{"compound": "ordered Cd0.375Zn0.625O", "space_group": "#156", "method": "DFT (r2SCAN)", "minimum optical phonon frequency ω_min at the Γ point (imaginary modes negative) [cm-1]": 23.22, "isotropic average of the lattice thermal conductivity tensor at 300 K [W m-1 K-1]": 9.135, "lattice thermal conductivity perpendicular to the c axis at 300 K [W m-1 K-1]": 11.35, "κ_ph ∥ c at 300 K [W m-1 K-1]": 4.701, "isotopically pure lattice thermal conductivity κ_pure at 300 K, averaged over x, y and z [W m-1 K-1]": 9.549}
{"compound": "SnO2", "space_group": "#12", "method": "rigid-ion Morse (force field)", "volume per atom [Å³ per atom]": 13.9, "experiment": "SnO2 (P42/mnm): volume = 11.92 Å³/atom (diffraction)"}
{"compound": "ordered Cs0.5Rb0.5S", "space_group": "#44", "method": "SevenNet-0 (machine-learned potential)", "remark": "without LO-TO splitting", "top zone-centre optical mode [cm-1]": 480}
{"compound": "Sn3Cd2HgTe6", "space_group": "#156", "method": "DFT-PBEsol", "formation energy from the elements [eV/atom]": -0.12}
{"compound": "Ga2AlNP2", "space_group": "#119", "system": "ε_[001] = +3%, uniaxial", "method": "DFT (r2SCAN)", "strain energy per atom [meV atom⁻¹]": 5.575, "uniaxial stress σ (positive in tension) [GPa]": 3.555}
{"compound": "Nb3Cu2AuZn6", "space_group": "#65", "method": "DFT (r2SCAN)", "calculated electronic band gap [eV]": 0.00}
{"compound": "NaBaHgBi", "space_group": "#216", "method": "MN15-L", "CBM effective mass [m0]": 0.18}
{"compound": "Nb2Ru3Al", "space_group": "#65", "method": "SevenNet-l3i5 (machine-learned potential)", "remark": "doubtful: it relaxed to a cell whose proportions differ from the given one's by over 8%", "G_VRH [GPa]": 47.41, "Young's modulus (Voigt–Reuss–Hill average) [GPa]": 133.4, "Voigt-Reuss-Hill Poisson ratio ν_VRH": 0.407, "longitudinal wave velocity of the polycrystalline aggregate [km s⁻¹]": 5.682, "transverse wave speed c_T in a polycrystalline solid [km s⁻¹]": 2.254, "θ_D from elastic constants [K]": 306.3}
{"compound": "TiTa2VC2", "space_group": "#6", "method": "DFT-PBEsol", "B_0 [GPa]": 231}
{"compound": "NbAu2", "space_group": "P6/mmm", "method": "r2SCAN+rVV10", "formation energy from the elements [eV/atom]": -0.17}
{"compound": "Ga7NP3Sb3", "space_group": "R3m", "system": "on the lattice of Ga7NP3As3", "method": "DFT (LDA)", "calculated electronic band gap [eV]": 0.00}
{"compound": "beta-BeO", "system": "[100] axis strained by +4.5%, remaining dimensions unchanged", "method": "r2SCAN+D3(BJ)", "strain energy per atom [meV atom⁻¹]": 15.25, "uniaxial stress σ (positive in tension) [GPa]": 15.10}
{"compound": "BaSrZnSi", "space_group": "R3m", "method": "PET-OMat-S (machine-learned potential)", "G_VRH [GPa]": 9.80, "Young's modulus (Voigt–Reuss–Hill average) [GPa]": 26.31, "single-crystal elastic constant C11 [GPa]": 69.45, "single-crystal elastic constant C12 [GPa]": 12.69, "single-crystal elastic constant C13 [GPa]": 11.03, "single-crystal elastic constant C33 [GPa]": 46.73}
{"compound": "MgLiVO4", "space_group": "#63", "system": "pressure: 5 GPa", "method": "DFT (r2SCAN)", "ε_s": 8.4, "experiment": "MgLiVO4 (Cmcm) at ambient pressure: static permittivity = 9.1 (microwave dielectric measurement)"}
{"compound": "In2AlNSb2", "space_group": "#119", "method": "SCAN+rVV10", "formation energy from the elements [eV/atom]": 0.10}
{"compound": "Ba2NBr", "space_group": "R-3m", "method": "PET-OMat-S+D3(BJ) (machine-learned potential)", "formation energy from the elements [eV/atom]": -1.41}
{"compound": "Sc2SiTe", "space_group": "#166", "system": "under biaxial strain of +1% in the (10-10) plane", "method": "v2-sregTM", "electronic DOS in a window of about ±0.2 eV centered on the Fermi energy [states/eV per atom]": 0.185, "Fermi-surface average of v_F [10⁵ m/s]": 5.373}
{"compound": "Ti3TaIn2", "space_group": "#164", "method": "PET-MAD-S 1.6 (machine-learned potential)", "formation energy from the elements [eV/atom]": -0.17}
{"compound": "AuAgCuZn", "space_group": "#216", "method": "DFT (LDA)", "formation energy from the elements [eV/atom]": -0.11}
{"compound": "Sr3Ca3As4P2", "space_group": "#189", "method": "PET-OMAD-S (machine-learned potential)", "formation energy from the elements [eV/atom]": -1.09}
{"compound": "ZrTaAs2", "space_group": "#187", "method": "DFT (LDA)", "remark": "doubtful: it includes the strain energy of another functional's geometry", "formation energy from the elements [eV/atom]": -0.75}
{"compound": "ordered NbSe0.5S0.5", "space_group": "#25", "method": "MS-PBEl", "volume per atom [Å³ per atom]": 16.6}
{"compound": "LiRuF6", "space_group": "#149", "system": "under biaxial strain of +3% in the (11-20) plane", "method": "hybrid DFT (HSE06)", "calculated electronic band gap [eV]": 3.57}
{"compound": "MoVB4", "space_group": "#71", "method": "DFT-PBEsol", "volume per atom [Å³ per atom]": 8.2}
{"compound": "Fe2Ni2Al", "space_group": "#166", "method": "r2SCAN+rVV10", "formation energy from the elements [eV/atom]": -0.24}
{"compound": "CsZnSbBr5Cl", "space_group": "#1", "method": "DFT (r2SCAN)", "orientationally averaged electronic relative permittivity ε_r,∞": 3.361, "zero-frequency electronic refractive index (directional average)": 1.833}
{"compound": "Ca4HgO5", "space_group": "#87", "method": "DFT-PBEsol", "single-crystal elastic constant C33 [GPa]": 209.6, "single-crystal elastic constant C44 [GPa]": 64.43, "Voigt-Reuss-Hill Poisson ratio ν_VRH": 0.280, "longitudinal wave velocity of the polycrystalline aggregate [km s⁻¹]": 6.054, "transverse wave speed c_T in a polycrystalline solid [km s⁻¹]": 3.349, "θ_D from elastic constants [K]": 465.1}
{"compound": "GaAlP2", "space_group": "P-4m2", "system": "+1% biaxial strain in the (001) plane", "method": "TPSS", "strain energy per atom [meV atom⁻¹]": 1.564, "half-trace of the in-plane stress tensor (compression negative) [GPa]": 1.263}
{"compound": "InPS2Se2", "space_group": "#1", "method": "hybrid DFT (HSE06)", "CBM effective mass [m0]": 0.33}
{"compound": "L12 NiAu3", "space_group": "#221", "method": "hybrid DFT (HSE06)", "remark": "doubtful", "electronic DOS in a window of about ±0.2 eV centered on the Fermi energy [states/eV per atom]": 0.314, "Fermi-surface average of v_F [10⁵ m/s]": 8.468}
{"compound": "La3AlO", "space_group": "Pm-3m", "method": "DFT-PBEsol", "volume per atom [Å³ per atom]": 24.5}
{"compound": "Co3PtN", "space_group": "Pm-3m", "system": "+1% biaxial strain in the (001) plane", "method": "DFT (r2SCAN)", "net magnetic moment μ [Bohr magnetons per atom]": 1.12}